First-principles data

r2SCAN gives Ta2Co (space group I4/mcm) a V/N of 15.3 Å^3/atom. When it is measured, the volume is 15.49 Å³/atom (diffraction). GAM gives In4GaP4Sb (space group Imm2) (remark: without LO-TO splitting) a highest phonon wavenumber at q = 0 (without LO–TO splitting) of 318 cm-1. TM gives VCr7 (space group I4/mmm) (P = 6 GPa) an electronic density of states near the Fermi level (within about 0.2 eV) of 0.572 states/eV per atom. optB88-vdW predicts that GaAl3P2Sb2 (space group Amm2) (-2% uniaxial strain along [001]) has a harmonic mean of the directional hole effective masses of 0.200 m₀.